First-principles data

## PtNiGe (space group P4/nmm, no. 129)
PBEsol+DMFT results
max. long-lived d moment (PM state): 0.000 Bohr magnetons
largest instantaneous d-electron local moment: 0.961 Bohr magnetons
quasi-particle mass in units of the bare band mass: 1.120

## CaLaCu2Si2Ge2 (space group Amm2, no. 38), superlattice, 1/1 stacking
r2SCAN meta-GGA results
formation energy from the elements: -0.53 eV/atom

## BaSrFe2Co2P4 (space group C222), 1 + 1 superlattice
DFT-LDA results
electronic DOS in a window of about ±0.4 eV centered on the Fermi energy: 0.537 states/eV per atom

## YHf2N3 (space group P-3m1)
r2SCAN meta-GGA results
calculated band gap: 0.00 eV

## Li2SiS3 (space group Cc)
r2SCAN meta-GGA results
remark: doubtful: it includes the strain energy of another functional's geometry
formation energy from the elements: -1.21 eV/atom

## FePtCo2Mn4Pd4 (space group P1), 2 + 2 superlattice
r2SCAN meta-GGA results
remark: not the ground state
net spin moment: 2.07 μ_B/atom

## Si4N4SO (space group Cm, no. 8)
SevenNet-l3i5 (machine-learned potential) results
atomic volume: 12.8 A^3/atom

## CsKNbVN4 (space group F-43m, no. 216), superlattice, 1/1 stacking
SCAN results
remark: doubtful
direction-averaged hole mass mh (harmonic mean): 0.406 m_e

## SrH2S2, two-dimensional crystal
HSE06+D3 results
a: 4.654 angstrom
geometric thickness (center to center of the outermost atoms): 5.394 angstrom

## ZnSnO3, sheet, two layers, parallel, O over a deeper O
DFT-LDA results
adhesion energy between the two layers: 0.643 J m-2

## TiCoGe (space group Pnma, no. 62)
HSE06 hybrid DFT results
electronic DOS in a window of about ±0.4 eV centered on the Fermi energy: 0.455 states/eV per atom

## NdPt2Ge2 (space group I4/mmm, no. 139)
mBEEF results
atomic volume: 19.0 A^3/atom

## WHfS4 (space group Cmm2)
DFT-LDA results
remark: doubtful: it includes the strain energy of another functional's geometry
formation energy from the elements: -1.15 eV/atom

## SiGe3C (space group Imm2, no. 44)
GFN1-xTB (tight binding) results
atomic volume: 18.9 A^3/atom

## LiLa2AuO2TeS (space group Pmm2, no. 25), superlattice, 1/1 stacking
HSE06 hybrid DFT results
calculated band gap: 2.04 eV

## YCo2Ge (space group Cmcm, no. 63)
SevenNet-0 (machine-learned potential) results
bulk modulus: 128 GPa

## B2 RhIn
HSE06 hybrid DFT results
electronic DOS in a window of about ±0.4 eV centered on the Fermi energy: 0.393 states/eV per atom

## LaCuAuGe2 (space group I-4m2, no. 119)
r2SCAN meta-GGA results
electronic DOS in a window of about ±0.4 eV centered on the Fermi energy: 0.258 states/eV per atom

## Sn2SeS (space group Pm), 3 + 3 superlattice
r²SCAN+rVV10 results
atomic volume: 25.6 A^3/atom

## Rb6TeSe5 (space group P31m, no. 157)
PET-OMat-S+D3(BJ) (machine-learned potential) results
atomic volume: 39.7 A^3/atom

## AgAuF4 (space group Pmmn), 2 + 2 superlattice
r²SCAN+D3(BJ) results
average bond length from Ag to its 4 closest atoms: 2.134 angstrom

## Fe2CoNi4W (space group P4/mmm), 1 + 1 superlattice
TPSS results
electronic DOS in a window of about ±0.4 eV centered on the Fermi energy: 0.846 states/eV per atom
spin polarization around the Fermi energy: -46.82 %
maximum spin magnetic moment on a single atom: 2.665 Bohr magnetons

## ZrTiGe2O8 (space group P2/c), 2 + 2 superlattice
MS2 results
direction-averaged hole mass mh (harmonic mean): 1.817 m_e

## Ce2Co2SiGeH2 (space group P4mm, no. 99), superlattice, 1/1 stacking
GGA-PBEsol results
formation energy from the elements: -0.69 eV/atom

## LaScAl2O6 (space group P4/mmm, no. 123), superlattice, 1/1 stacking
MACE-MPA-0 (machine-learned potential) results
bulk modulus: 199 GPa

## MnPd2Ge (space group Cmcm)
PBEsol+DMFT results
max. long-lived d moment (PM state): 3.846 Bohr magnetons
largest instantaneous d-electron local moment: 3.938 Bohr magnetons

## Sc2HfTiRu2Co2 (space group P4mm, no. 99), superlattice, 1/1 stacking
PBEsol+DMFT results
calculated band gap: 0.00 eV

## Ti2MgZnGa2 (space group P-6m2), 1 + 1 superlattice
GGA-PBEsol results
formation energy from the elements: -0.26 eV/atom

## NbPd (space group P4/nmm, no. 129)
HSE12+SOC results
electronic DOS in a window of about ±0.4 eV centered on the Fermi energy: 0.527 states/eV per atom

## TiTaRuCo3 (space group R3m, no. 160)
GGA-PBEsol results
formation energy from the elements: -0.26 eV/atom

## L12 TaRh3
SevenNet-0 (machine-learned potential) results
formation energy from the elements: -0.61 eV/atom

## CsCl-type ruthenium monosilicide (space group Pm-3m, no. 221)
GGA-PBEsol results
calculated band gap: 0.00 eV
experiment: RuSi (P213): band gap = 0.26 eV (electrical transport)